DFT results

According to HSE06, PdAu3Zn4 in P4/mmm (remark: without LO-TO splitting) has a top zone-centre optical mode of 178 1/cm.
According to PBEsol, PtNi in R-3m, no. 166 (remark: without LO-TO splitting) has a top zone-centre optical mode of 261 1/cm.
According to PET-OMat-S (machine-learned potential), Hg4CdSe2Te3 in Imm2, no. 44 ((010) biaxial strain, ε = +0.5%) (remark: without LO-TO splitting) has a top zone-centre optical mode of 153 1/cm.
According to PBEsol, Ni2CuAl in Fm-3m, no. 225 (remark: without LO-TO splitting) has a top zone-centre optical mode of 331 1/cm.
According to r²SCAN, Sr2Cr3As2O2 in I-4m2, no. 119 ((001) biaxial strain, ε = -3%) (remark: without LO-TO splitting) has a top zone-centre optical mode of 588 1/cm.
At the r²SCAN level, Sr4N2ClI in R-3m, no. 166 (remark: without LO-TO splitting) shows a top zone-centre optical mode of 433 1/cm.
At the HSE06 level, OsRuFe2P8 in C2/m, no. 12 (+1% uniaxial deformation along [001]) (remark: without LO-TO splitting) shows a top zone-centre optical mode of 516 1/cm.
According to BLYP, infinite-layer SrCuO2 (remark: without LO-TO splitting) has a top zone-centre optical mode of 456 1/cm. Experiment gives SrCuO2 (Cmcm) a highest zone-centre phonon of 580 cm⁻¹ (single crystal, polarized far-infrared reflectivity fit).
According to MACE-MPA-0 (machine-learned potential), K2NaOBr in P4/mmm, no. 123 (remark: without LO-TO splitting) has a top zone-centre optical mode of 387 1/cm.
According to HSE06, BaSr2Mg in Fm-3m (remark: without LO-TO splitting) has a top zone-centre optical mode of 111 1/cm.
At the optB88-vdW level, PbZn3S4 in P-43m, no. 215 (remark: without LO-TO splitting) shows a top zone-centre optical mode of 288 1/cm.
At the PBEsol level, Y3LuO6 in P3m1, no. 156 (remark: without LO-TO splitting) shows a top zone-centre optical mode of 554 1/cm.
At the PET-MAD-S 1.6 (machine-learned potential) level, YHfRuAg in P4mm, no. 99 (remark: without LO-TO splitting) shows a top zone-centre optical mode of 187 1/cm.
According to LDA, La3ScO in Pm-3m, no. 221 (remark: without LO-TO splitting) has a top zone-centre optical mode of 342 1/cm.
According to PET-OMAD-S (machine-learned potential), HfNiCuIn in F-43m (remark: without LO-TO splitting) has a top zone-centre optical mode of 182 1/cm.
At the PBEsol level, BaPdCuGa in R3m (-1.5% biaxial strain in the (0001) plane) (remark: without LO-TO splitting) shows a top zone-centre optical mode of 225 1/cm.